Q: What does GGA-PBEsol give for FeCo3N (Pm-3m)?
A: The volume is 10 Å³/atom.

Q: What does SOGGA give for AlGaO3 (C2/c) (-0.8% biaxial strain in the (001) plane)?
A: The hole mass (harmonic mean over directions) is 1.963 m_e.

Q: What does vdW-DF-C09 give for Ti5Mo (Amm2) (remark: doubtful: it includes the strain energy of another functional's geometry)?
A: The formation energy is 0.0 eV/atom.

Task: estimate the GGA-PBEsol result for zircon-type LuVO4 (I41/amd) (+1% uniaxial strain along [110], other dimensions held) (remark: doubtful).
Answer: hole mass (harmonic mean over directions) 6.655 m_e

Q: What does WC give for Ti4FeAl5 (P4/mmm)?
A: The calculated band gap is 0.0 eV.

Task: estimate the PET-OMat-S (machine-learned potential) result for WNi3AlGa (P4mm).
Answer: volume 13 Å³/atom

Task: estimate the r²SCAN result for Ni6Pd2Sn3Sb (Pmm2) (+1% strain along [001], no Poisson relaxation).
Answer: calculated band gap 0.0 eV

Q: What does GGA-PBEsol give for hexagonal Li3Sb (P63/mmc) (+3.6% biaxial strain in the (0001) plane)?
A: The calculated band gap is 0.6 eV.
Experimentally, Li3Sb (hexagonal, P63/mmc) has a band gap of 1.0 eV (n-type).

Q: What does AK13 give for LiLu2RuO6 (C2/m) (remark: doubtful)?
A: The mean electron effective mass is 2.28 m_e.

Task: estimate the OFR2 result for MnRu5Al4 (P4/mmm).
Answer: density of states within about 0.2 eV of the Fermi level 0.681 states/eV per atom, spin polarisation near the Fermi level 14.52 % and largest spin moment on one atom 2.623 μB

Q: What does PBEsol+D3(BJ) give for LaH3 (P63/mmc)?
A: The volume is 12 Å³/atom.

Q: What does GGA-PBEsol give for NbCo4Ti5 (P4/mmm) (at 3 GPa)?
A: The volume is 13 Å³/atom.

Task: estimate the GGA-PBEsol result for In (Im-3m).
Answer: calculated band gap 0.0 eV
Experimentally, In (phase not stated) has a band gap of 0 eV (a metal, no gap).

Task: estimate the r²SCAN result for L21 TiCo2Al (+2% uniaxial strain parallel to [001]).
Answer: density of states within about 0.2 eV of the Fermi level 0.300 states/eV per atom, mean Fermi velocity 4.289 10⁵ m/s, spin polarisation near the Fermi level 98.57 %, largest spin moment on one atom 0.825 μB, energy relative to the unstrained cell 3.442 meV/atom and uniaxial stress, positive in tension 4.470 GPa
In experiments on unstrained TiCo2Al (Fm-3m), the ordered moment is 0.35 μB (for Co).

Task: estimate the PBEsol+DMFT result for Mn4Ni5 (I4/mmm) (remark: not the ground state).
Answer: largest lasting moment of a d shell in the paramagnet 0.990 μB, largest instantaneous moment of a d shell 2.314 μB and mass enhancement of the quasiparticles 1.921

Q: What does r²SCAN give for CaV2O6 (C2/m) (-1.2% biaxial strain in the (001) plane)?
A: The longest distance from V to its first shell of neighbours is 2.001 Å and the strain normal to the (001) plane is 1.034 %.

Q: What does r2SCAN+SOC give for Sc2Ir3Sn2 (R3m)?
A: The calculated band gap is 0.0 eV.

Q: What does PET-MAD-S 1.6 (machine-learned potential) give for Hf5Zn2Al (I4/mmm)?
A: The bulk modulus is 107 GPa.

Q: What does HSE06+D3(BJ) give for Hf2ZrSn2Se10 (P-3m1) (remark: doubtful: it includes the strain energy of another functional's geometry)?
A: The formation energy is -1.1 eV/atom.

Q: What does r²SCAN give for MnPd2In (Fm-3m) ((001) in-plane biaxial strain of +1%)?
A: The volume is 16 Å³/atom.

Task: estimate the vdW-DF-cx result for RbYIn2Br6 (R3) (using the RbYIn2Cl6 cell parameters).
Answer: mean electron effective mass 1.64 m_e

Task: estimate the r²SCAN result for Y8FeSb3Te4 (R-3m).
Answer: formation energy -1.2 eV/atom

Q: What does GGA-PBEsol give for Ni5Cu7 (P3m1)?
A: The volume is 11 Å³/atom.

Q: What does DFT-LDA give for InTeS (P2_1/c)?
A: The calculated band gap is 0.0 eV.